With DFT-PBE, we obtain for Al2CS in R3m ((0001) in-plane biaxial strain of -3.6%) a volume per atom of 14.8 Å³ per atom.
With PBE+D3(BJ), we obtain for MgSe2 in I4/mmm a volume per atom of 20.9 Å³ per atom.
With rev-vdW-DF2, we obtain for ordered Sn1.5Ge0.5C in P3m1 a volume per atom of 20.1 Å³ per atom.
With PET-OMAD-S (machine-learned potential), we obtain for ordered In0.5Sc0.5N in Pna21 (-2.4% uniaxial deformation along [100]) a volume per atom of 14.7 Å³ per atom.
Calculations on SiGe in P3m1 with MACE-MPA-0 (machine-learned potential) yield a volume per atom of 21.8 Å³ per atom.
With DFT-r2SCAN, we obtain for TaC in P63/mmc (wurtzite-type initial configuration) a volume per atom of 13.0 Å³ per atom. Experimentally, TaC (Fm-3m) has a volume of 11.04 Å³/atom (diffraction).
Calculations on Li2Mg2CO in R3m (under an applied pressure of 1.5 GPa) with MACE-MPA-0+D3(BJ) (machine-learned potential) yield a volume per atom of 10.8 Å³ per atom.
With DFT-PBE, we obtain for tetragonal PbTiO3 ((110) in-plane biaxial strain of -1.2%) a volume per atom of 13.7 Å³ per atom. In experiments on unstrained PbTiO3 (P4mm), the volume is 12.68 Å³/atom (298 K, diffraction).
With MACE-MPA-0 (machine-learned potential), we obtain for HfW2TiSi8 in Amm2 (remark: doubtful: it relaxed to a cell whose proportions differ from the given one's by over 8%) a volume per atom of 14.5 Å³ per atom.
Calculations on GeSn2N4 in R3m with DFT-PBEsol yield a volume per atom of 12.1 Å³ per atom.
With DFT-r2SCAN, we obtain for Pd4Se3S5 in R3 (-1.6% biaxial strain in the (0001) plane) a volume per atom of 18.2 Å³ per atom.
Calculations on In2Ga2S3Se in P3m1 ((0001) in-plane biaxial strain of +1.5%) with PBE+D3(BJ) yield a volume per atom of 25.1 Å³ per atom.
Calculations on ordered PbS0.75Se0.25 in Cmmm ((001) in-plane biaxial strain of -1.5%) with DFT (LDA) yield a volume per atom of 24.7 Å³ per atom.
With DFT-r2SCAN, we obtain for TaW2MoSi8 in P2/m a volume per atom of 13.7 Å³ per atom.
With PBE+D3(BJ), we obtain for PbSi4C7 in P-6 (at 3 GPa) a volume per atom of 12.6 Å³ per atom.
Calculations on SnSi2 in P6/mmm (under an applied pressure of 3 GPa) with GFN1-xTB (tight binding) yield a volume per atom of 16.6 Å³ per atom.